Sr2YFe3O8 (P4/mmm): theory against experiment

Lattice constant c
- calculated, PBE+U: 11.88 Å
- experiment: 11.675 Å (diffraction)

Lattice constant a
- calculated, PBE+U: 3.891 Å
- experiment: 3.875 Å (diffraction)

Volume
- calculated, r2SCAN meta-GGA: 12.34 Å³/atom
- calculated, PBE+U: 12.85 Å³/atom
- calculated, r2SCAN+U: 12.49 Å³/atom
- experiment: 12.52 Å³/atom (diffraction)